Task: estimate the vdW-DF-C09 result for S1 Se2 Sn3 (P-3m1, trigonal) (pressure: 4.5 GPa) (remark: without LO-TO splitting).
Answer: highest-frequency Γ mode without LO–TO splitting 223 cm^-1

Q: What does Tersoff (force field) give for Ge7 Si1 (R3, rhombohedral) (applied [0001]–[1-100] shear of +2.25%)?
A: The elastic strain energy is 1.244 meV per atom and the shear stress is 0.860 GPa.

Task: estimate the rev-vdW-DF2 result for AlBr3 (R-3) (on the lattice of CrBr3).
Answer: average distance from each atom to its closest neighbor 2.510 Å and mean distance d_avg of the 6 nearest atoms from the Al site 2.511 Å

Task: estimate the DFT-LDA result for GeZrO4 (Cmmm).
Answer: electron band mass 0.38 m_0

Task: estimate the PET-OMAD-S (machine-learned potential) result for PtTl4 intermetallic (Im-3m, cubic).
Answer: cell volume per atom 27.9 Å^3/atom

Task: estimate the GGA-PBEsol result for ScTaAl2 (Pmn21) (+1% biaxial strain in the (001) plane).
Answer: longest Ta bond length in the first coordination shell 2.959 Å and strain component in the direction normal to (001) -0.983 %

In experiments on unstrained GaP (phase not stated), the hole mass is 0.6 m_e (4 K).
Q: What does GGA-PBEsol give for 2H-gallium phosphide (under uniaxial strain of +0.8% in the [11-20] direction)?
A: The directionally averaged hole effective mass (harmonic mean) is 0.255 m_0, the elastic strain energy is 0.494 meV per atom and the uniaxial stress (tension positive) is 1.105 GPa.

Experimentally, WN (P-6m2) has a volume of 10.23 Å³/atom (diffraction).
Task: estimate the r²SCAN result for WN (P63mc).
Answer: cell volume per atom 11.8 Å^3/atom

Task: estimate the PET-MAD-S 1.6 (machine-learned potential) result for tantalum lithium sulfide (TaLiS2) (P6_3/mmc, hexagonal).
Answer: enthalpy of formation -1.24 eV/atom

Task: estimate the GGA-PBEsol result for Ni4AgCuSn2 intermetallic (R-3m, rhombohedral).
Answer: cell length a 4.233 Å, c-axis lattice parameter 20.85 Å, calculated density 9.910 g/cm3 and average distance from each atom to its closest neighbor 2.533 Å

Task: estimate the r²SCAN result for Nb3Mo3Al2 (Pmm2) (+0.8% uniaxial strain along [100]).
Answer: calculated E_gap 0.00 eV

Q: What does GGA-PBE give for Ge5 Pb1 Si4 (Cm, monoclinic) (remark: doubtful)?
A: The average DOS within approximately ±0.2 eV of the Fermi level is 0.062 states/eV per atom.

Q: What does vdW-DF-cx give for titanium tin sulfide (TiSn3S8) (Pm, monoclinic) ((001) plane strained biaxially by -0.8%) (remark: doubtful)?
A: The average DOS within approximately ±0.4 eV of the Fermi level is 0.122 states/eV per atom.

In the lab, MgSiN2 (Pna21) shows a smallest direct gap of 6.35 eV (film, optical transmittance).
Q: What does HSE06@PBE give for MgSiN2 (P3m1) (at 12 GPa)?
A: The calculated lowest direct bandgap is 3.426 eV.

Q: What does SevenNet-0 (machine-learned potential) give for scandium indium aluminum oxide (ScInAl2O6) (R3, rhombohedral) (under uniaxial strain of -3% in the [0001] direction)?
A: The elastic strain energy is 5.624 meV per atom and the uniaxial stress (tension positive) is -5.800 GPa.

As measured, unstrained MnTe (NiAs type, P63/mmc) has an ordered moment of 5 μB (for Mn).
Q: What does DFT-LDA give for α-MnTe (P63/mmc) (-2% biaxial strain in the (0001) plane)?
A: The Fermi-surface average of vF is 3.533 10⁵ m/s, the maximum local spin moment is 4.108 μ_B, the elastic strain energy is 4.851 meV per atom and the mean biaxial stress (tension positive) is -1.869 GPa.